Calculated properties

Compound	Symmetry	Case	Theory	Volume [Å³ per atom]	expt.
SrAl2SnO6	P4/mmm	-	SevenNet-l3i5 (machine-learned potential)	10.7	-
Sr2Pd2Ag	Immm	-	SG4	23.8	-
Cd2ZnS3	P3m1	-	Stillinger-Weber (force field)	23.0	-
Ga2NAs	R3m	+0.8% biaxial strain in the (0001) plane	PBEsol	16.9	-
KCdN3O6	R3	-	BEEF-vdW	14.9	volume 13.80 Å³/atom (diffraction)
Ti5WCo4	P4/mmm	at 5 GPa	r2SCAN	13.2	-
germanium disulfide	P42/nmc	at 3 GPa	rVV10	21.1	GeS2 (I-42d) at ambient pressure: volume 22.88 Å³/atom (diffraction)
4Hb-tantalum diselenide	-	-1.6% uniaxial strain along [11-20]	r2SCAN+D3(BJ)	21.7	unstrained TaSe2 (P63/mmc): volume 21.75 Å³/atom (diffraction)